Simulation summary

## BaCa3Mg8N8 (space group C2/m)
DFT (r2SCAN) results
crystallographic density Dx: 3.38 g/cm³
atomization energy per atom: 3.90 eV atom⁻¹

## Mg8PtCd7Sn16P32 (space group P-4)
HSEsol results
theoretical band gap with SOC: 0.61 eV
crystallographic density Dx: 4.33 g/cm³
formation energy with respect to competing phases: 51 meV/atom

## Tl6Si2O7 (space group P-3)
DFT (r2SCAN) results
formation enthalpy: -1.71 eV atom⁻¹

## AgAlSeS (space group Pna21)
r²SCAN+rVV10 results
formation enthalpy: -0.80 eV atom⁻¹

## KCa13Sb7 (space group P4/nmm)
r²SCAN+rVV10 results
cell volume per atom: 32.0 Å³ per atom

## RhBi2 (space group P-1), (100) surface
optB86b-vdW results
surface energy γ: 0.29 J/m2

## CoIrGa2 (space group Fm-3m), spin polarisation off
DFT (r2SCAN) results
B0: 220 GPa

## ScWRu2 (space group Fm-3m)
DFT (r2SCAN) results
net spin moment: 0.00 Bohr magnetons per atom

## Mn3Ta7O20 (space group Cmmm)
DFT (r2SCAN) results
cell volume per atom: 11.8 Å³ per atom

## Be3In2Si6O18 (space group P6/mcc)
DFT (r2SCAN) results
remark: with most of the surface rearranged
area-weighted mean surface energy from the Wulff construction: 1.69 J/m2
flatness of the crystal's equilibrium form: 1
elongation of the Wulff shape: 1.05
formation energy E_f of 5 nm NPs: -2.648 eV atom⁻¹

## Sr4CuO6 (space group C2/c)
DFT (r2SCAN) results
formation enthalpy: -2.32 eV atom⁻¹

## Mg6Zn7InTe7Se7 (space group R3)
HSEsol results
formation enthalpy: -0.89 eV atom⁻¹

## Ca2MnAsN (space group P4/mmm)
DFT (r2SCAN) results
formation enthalpy: -1.08 eV atom⁻¹

## HgCd2F6 (space group P-3m1), hydrogen in an interstitial position
the study of a defect in HSE06 (with r²SCAN+rVV10's lattice and size correction) results
E_f(H_i⁺, EF = E_VBM) from HSE06 referenced to H2(g): -2.46 eV

## LaAcB4C2 (space group R-3m), (0001) surface plane
DFT (r2SCAN) results
surface energy γ: 1.35 J/m2

## K3Ir4P4 (space group I4/mmm)
r²SCAN+rVV10 results
crystallographic density Dx: 6.47 g/cm³
atomization energy per atom: 4.95 eV atom⁻¹
DOS at the Fermi level: 0.348 per eV per atom

## Zr2ON2 (space group C2/m), (001) surface plane
DFT (r2SCAN) results
surface energy γ: 1.48 J/m2

## vanadyl arsenate (VO(AsO4)) (space group P4/n), (001) surface plane
HSE06, with the vacuum from r²SCAN+rVV10 results
depth of the HSE06 conduction band edge below the vacuum level at the most stable surface: 5.43 eV

## Bi6MoO12 (space group R-3)
DFT (r2SCAN) results
crystallographic density Dx: 8.75 g/cm³
formation energy with respect to competing phases: 31 meV/atom
atomization energy per atom: 4.29 eV atom⁻¹

## TiTaWGa (space group P4/nmm)
DFT (r2SCAN) results
cell volume per atom: 16.4 Å³ per atom

## LiMgScNb6O11 (space group P21/m), (100) surface
DFT (r2SCAN) results
surface energy γ: 1.45 J/m2

## beryllium carbide (Be2C) (space group Fm-3m)
DFT (r2SCAN) results
fixed-lattice temperature coefficient of the bandgap dE_g/dT around 300 K using r2SCAN phonons: -0.101 meV/K

## ordered MgTe0.75Se0.25 (space group R32)
r²SCAN+rVV10 results
crystallographic density Dx: 2.98 g/cm³
formation energy with respect to competing phases: 149 meV/atom
atomization energy per atom: 3.18 eV atom⁻¹

## Ca2Cu2Al (space group Immm)
DFT (r2SCAN) results
formation enthalpy: -0.23 eV atom⁻¹

## nitrous anhydride (N2O3) (space group P-421m)
r²SCAN+rVV10 results
crystallographic density Dx: 1.39 g/cm³
formation energy with respect to competing phases: 297 meV/atom
atomization energy per atom: 3.54 eV atom⁻¹
experiment: N2O3 (solid): density = 1.782 g/cm³ (78 K)

## Nb3TeBrCl6 (space group P3m1)
r²SCAN+rVV10 results
cell volume per atom: 25.1 Å³ per atom

## Tl2Sn2S5 (space group C2/c), (11-1) surface plane
r²SCAN+rVV10 results
surface energy γ: 0.34 J/m2

## magnesium aluminum oxide (MgAl2O4) (space group Cm)
DFT (r2SCAN) results
G: 108 GPa
modulus of elasticity: 275 GPa
experiment: MgAl2O4 (Fd-3m): Young's modulus = 273 GPa (ceramic); MgAl2O4 (spinel, Fd-3m): shear modulus = 109 GPa

## D024 ZrPt3 (space group P63/mmc)
DFT (r2SCAN) results
cell volume per atom: 16.3 Å³ per atom
experiment: ZrPt3 (Pm-3m): volume = 15.88 Å³/atom (diffraction)

## CuTcO4 (space group P3121), (01-12) surface
r²SCAN+U+rVV10 results
ionisation energy: 6.85 eV

## Zr2N2Po (space group P42/nmc)
hybrid DFT (HSE06) results
theoretical energy band gap: 0.86 eV

## Li4ScHf2N5 (space group P21/c)
DFT (r2SCAN) results
net spin moment: 0.00 Bohr magnetons per atom